Simulation summary

compound	symmetry	system	functional	remark	result	lab value
ordered W0.5Mo0.5S2	-	nanosheet	PBE	-	valence band maximum below the vacuum level 5.6 eV	-
ordered Si0.5Sn0.5	Fm-3m, No. 225	-	GFN1-xTB (tight binding)	-	energy relative to the R-3m phase -90.70 meV/atom	-
diamond-structure Si	-	under 8 GPa	PBEsol	-	mean atomic volume 19 Å^3/atom	Si (Fd-3m) at ambient pressure: volume 20.02 Å³/atom (diffraction)
HfZrSi2O8	I-4	+2% uniaxial strain along [001], other dimensions held	PBE	-	effective mass of electrons 6.79 m₀	-
CdZnS2	Pm	-0.75% biaxial strain in the (001) plane	PBEsol	-	theoretical minimum direct band gap 1.256 eV	-
rocksalt MgS	-	-	GW (G0W0@PBE)	-	theoretical electronic band gap 4.2 eV	-
ordered GaTe0.25Se0.75	P3m1, No. 156	-	revPBE+D3(BJ)	-	hole conductivity effective mass (directional harmonic mean) 0.166 m₀	-
TaWSe4	P-6m2, No. 187	+2% [11-20] uniaxial strain	r2SCAN+rVV10	-	theoretical electronic band gap 0.0 eV	-
SnTiO3	Amm2, No. 38	-	PBEsol	-	hole conductivity effective mass (directional harmonic mean) 0.435 m₀	-
hexagonal close-packed Ru	-	applied [0001]–[1-100] shear of +3.38%	PBE	without LO-TO splitting	highest Γ-point phonon frequency 256 cm^-1	-
α-NaAlO2	-	-1% [1-100] uniaxial strain	PBE+D3	-	theoretical minimum direct band gap 5.058 eV	-
PtIrSi	Pm, No. 6	-	MACE-MPA-0 (machine-learned potential)	-	mean atomic volume 14 Å^3/atom	-
Ni7Au	Fm-3m, No. 225	applied [110]–[001] shear of +4.5%	PBEsol	-	net magnetization 0.5 μ_B/atom	-
anatase-type ZrO2	-	-	PBEsol	-	theoretical density 4.810 g/cm³; mean nearest-neighbour distance 2.064 Å; cell length a 3.996 Å; lattice parameter c 10.66 Å; mean Zr-site bond distance (CN = 6) 2.091 Å	ZrO2 (phase not stated): density 6.1 g/cm³ (structural zirconia ceramic)
TaW3	P2/m, No. 10	-	SevenNet-0 (machine-learned potential)	-	lowest optical phonon frequency at Γ (imaginary shown as negative) 71.80 cm^-1	-
MnNbSe4	P-6m2, No. 187	-	SevenNet-0 (machine-learned potential)	doubtful: it includes the strain energy of another functional's geometry	E_form -0.6 eV per atom	-
ordered Mg0.5Zn0.5F2	P-42_1m, No. 113	-	PET-OMat-S (machine-learned potential)	-	mean atomic volume 12 Å^3/atom	-
Ge3N4	P31c, No. 159	-	PBEsol	-	static relative permittivity 10	Ge3N4 (amorphous): static permittivity 8 (CVD film)
MgPbSSe	R3m, No. 160	(11-20) in-plane biaxial strain of -2.4%	PBE	-	theoretical electronic band gap 0.7 eV	-
HfMoO5	Pm, No. 6	(001) in-plane biaxial strain of -1.5%	PBE	-	mean atomic volume 14 Å^3/atom	-
RbScH4	I-4m2, No. 119	-	PBEsol	-	E_form -0.1 eV per atom	-
CuCo4Ni3	P-4m2, No. 115	-	WC	-	N(E) within ~0.2 eV of E_F 1.115 states/eV per atom; spin polarisation near the Fermi level -70.59 %; largest single-site spin moment (m_max) 1.658 Bohr magnetons	-
MoSnS2Te2	-	nanosheet	PBE	doubtful	E_vac − E_F 4.8 eV	-
zincblende SiC	-	(111) in-plane biaxial strain of +3%	PBE+D3	-	theoretical electronic band gap 1.2 eV	unstrained SiC (3C, F-43m): band gap 2.4 eV (indirect, low temperature)
YAl3	Pm-3m	on the lattice of YPt3	PBEsol	-	N(E) within ~0.2 eV of E_F 0.255 states/eV per atom; ⟨v_F⟩ 9.153 10⁵ m/s; Hill-averaged shear modulus G_H 92.90 GPa; Hill-averaged Young's modulus 224.4 GPa; elastic stiffness coefficient c11 239.8 GPa; elastic stiffness coefficient c12 71.90 GPa	-
MnPd2Ni	Pmm2	+3.6% shear strain between [100] and [010]	PBEsol	-	net magnetization 1.2 μ_B/atom	-
NiFe	P-6m2	-	PBEsol	-	⟨v_F⟩ 3.329 10⁵ m/s; spin polarisation near the Fermi level -47.84 %; largest single-site spin moment (m_max) 2.432 Bohr magnetons	NiFe (alloy, Fm-3m): ordered moment 2.6 μB (for Fe, neutron diffuse scattering)
TmAg2B2C	I4/mmm, No. 139	-	SevenNet-l3i5 (machine-learned potential)	without LO-TO splitting	highest Γ-point phonon frequency 1631 cm^-1	-
ordered Hf0.5Zr0.5Se2	P-3m1, No. 164	-	LDA	-	mean atomic volume 23 Å^3/atom	-
AuAg2Sn	Pmm2	-	PET-OMAD-S (machine-learned potential)	-	lowest optical phonon frequency at Γ (imaginary shown as negative) 35.23 cm^-1	-
CsInHf2O6	P4/mmm, No. 123	under 3 GPa	PBE	-	lowest optical phonon frequency at Γ (imaginary shown as negative) -165.7 cm^-1	-
ZnSn3O4	P4mm, No. 99	-	rev-vdW-DF2	-	mean atomic volume 18 Å^3/atom	-